NiCu5Al2 (R-3m) (-3% biaxial strain in the (11-20) plane, other dimensions held) was studied in PBEsol, where its mean NN distance equals 2.396 Å, its distance from nickel to the closest atom in its first coordination shell equals 2.415 Å and its distance from nickel to the furthest atom in its first coordination sphere equals 2.463 Å.

HfZr3W2N6 (P-3m1) was studied in PBE, where its formation enthalpy equals -0.95 eV atom⁻¹.

Within SevenNet-l3i5 (machine-learned potential), defect chalcopyrite cadmium indium telluride (+1.6% uniaxial deformation along [001], cell otherwise fixed) is found to have an E_strained − E_unstrained of 0.857 meV per atom and a uniaxial stress (tension positive) of 0.456 GPa.

Within PET-OMAD-S (machine-learned potential), ZrHf3Si4 (Pm) is found to have a lowest optical phonon frequency at Γ (imaginary shown as negative) of 110.9 1/cm.

Within r2SCAN, WMoN2 (Pmm2) is found to have a distance from molybdenum to the furthest atom in its first coordination sphere of 2.234 Å.

CdIn2GeO6 (P-6m2) was studied in PBE+D3(BJ), where its atomic volume equals 13.4 Å³ per atom.

Within PBE, GeCTe4 (Cc) is found to have a mass density of 4.982 g/cm³, a mean NN distance of 2.340 Å, a lattice parameter a of 13.55 Å, a cell parameter along the b axis of 9.666 Å, a c-axis length of 6.322 Å and a β angle of the conventional unit cell of 106.6 degrees.

Sr4As2O (I4/mmm) (+3% uniaxial strain along [110], other dimensions held) was studied in PBEsol, where its mean NN distance equals 2.736 Å, its distance from strontium to the closest atom in its first coordination shell equals 2.445 Å and its distance from strontium to the furthest atom in its first coordination sphere equals 3.105 Å.

Mg2CdHg2Te5 (I-4m2) (-3% biaxial strain in the (110) plane) was studied in PET-MAD-S 1.6 (machine-learned potential), where its E_strained − E_unstrained equals 6.684 meV per atom and its ⟨σ∥⟩ (tension positive) equals -1.125 GPa.

ScAlN2 (Pna21) was studied in MACE-MPA-0 (machine-learned potential), where its total energy with respect to the C2/m structure equals -65.83 meV per atom.

InP2N3 (Cm) was studied in PBE, where its mh* (harmonic average over directions) equals 0.643 m₀, its VRH shear modulus G equals 38.16 GPa and its VRH-averaged elastic modulus E equals 101.4 GPa.

Within PBE, MgZn3Sn2Si2N8 (C2) is found to have a conduction-band effective mass of 0.19 m₀.

Al2NAs (P3m1) (on the lattice of Al2NP) was studied in LDA, where its DOS near EF (about ±0.4 eV) equals 0.228 states/eV per atom.

NiFe (R-3m) was studied in PBEsol, where its atomic volume equals 10.8 Å³ per atom. Experiment gives NiFe (P4/mmm) a volume of 11.49 Å³/atom (diffraction).

Within revPBE, GeSiO4 (F-43m) (on the lattice of SnSiO4) is found to have a theoretical min. direct gap of 2.228 eV.

Within RPBE, AlTlNP (P3m1) is found to have a DOS near EF (about ±0.2 eV) of 0.477 states/eV per atom and an average Fermi velocity of 5.131 10⁵ m/s.

ZnHgS2 (P3m1) was studied in PBE, where its atomic volume equals 23.4 Å³ per atom.

Within SevenNet-0 (machine-learned potential), beta-Mg3As2 (P-3m1) is found to have an elastic stiffness c44 of 19.11 GPa, a νH of 0.357, a polycrystalline P-wave velocity of 4.667 km s⁻¹, a S-wave velocity of the polycrystalline material of 2.198 km s⁻¹ and a θD from the mean sound velocity of 263.9 K.

hcp Cu (P63/mmc) was studied in r2SCAN, where its atomic volume equals 11.5 Å³ per atom. When Cu (Fm-3m) is measured, the volume is 11.49 Å³/atom (180 K, diffraction).

Within PBE+D3(BJ), Sb2Se2Te (R-3m) (+2% biaxial strain in the (0001) plane) is found to have a strain component in the direction normal to (0001) of -2.210 %.

Within rVV10, PbGeSe3 (P3m1) (-1.5% biaxial strain in the (0001) plane) is found to have a lattice parameter a of 3.942 Å, a c-axis length of 9.616 Å, a mass density of 6.632 g/cm³, a mean NN distance of 2.774 Å, a distance from selenium to the closest atom in its first coordination shell of 2.698 Å and a distance from selenium to the furthest atom in its first coordination sphere of 2.843 Å.

Within PBEsol, wurtzite zinc telluride is found to have a theoretical min. direct gap of 1.046 eV. Measurements on ZnTe (P63mc) find a band gap of 2.3 eV (nanostructure, micro-photoluminescence of single nanowires at room temperature).

Within PBEsol, Fe4P (Pm-3m) is found to have a magnetization M of 1.60 μB per atom.

Rb2CuBiCl6 (P4/mmm) was studied in PET-MAD-S 1.6 (machine-learned potential), where its lowest optical phonon frequency at Γ (imaginary shown as negative) equals -92.77 1/cm.

Within LDA, BaPbHf2O6 (P4/mmm) ((001) in-plane biaxial strain of -1%) is found to have an atomic volume of 13.4 Å³ per atom.

Within WC, VW (Cmmm) is found to have a DOS near EF (about ±0.2 eV) of 0.903 states/eV per atom and an average Fermi velocity of 4.938 10⁵ m/s.

Within PBEsol, W3Mo5N8 (P-6m2) (+0.75% strain applied along the [0001] axis) is found to have a DOS near EF (about ±0.4 eV) of 0.390 states/eV per atom, an E_strained − E_unstrained of 1.188 meV per atom and a uniaxial stress (tension positive) of 5.211 GPa.

Rh3Pb2Se2 (R-3m) was studied in r2SCAN, where its lattice parameter a equals 5.776 Å, its c-axis length equals 14.63 Å, its mass density equals 10.39 g/cm³ and its mean NN distance equals 2.568 Å. Experiment gives Rh3Pb2Se2 (R-3m) a = 5.721 Å (293 K, X-ray diffraction) and a density of 10.76 g/cm³ (X-ray density).

Al2Se2Te (R3m) was studied in PET-OMAD-S (machine-learned potential) (remark: doubtful: it includes the strain energy of another functional's geometry), where its formation enthalpy equals -0.60 eV atom⁻¹.

SnGeO2S2 (Cmmm) was studied in MACE-MPA-0 (machine-learned potential), where its formation enthalpy equals -0.79 eV atom⁻¹.

SnSiO4 (P2) (-1.5% strain applied along the [010] axis) was studied in PBEsol, where its atomic volume equals 13.8 Å³ per atom.

ZrSi7C8 (R3m) was studied in PBE, where its mass density equals 3.563 g/cm³, its mean NN distance equals 1.916 Å, its lattice parameter a equals 3.142 Å, its c-axis length equals 62.77 Å and its average Zr-site bond length (4 nearest neighbors) equals 2.132 Å.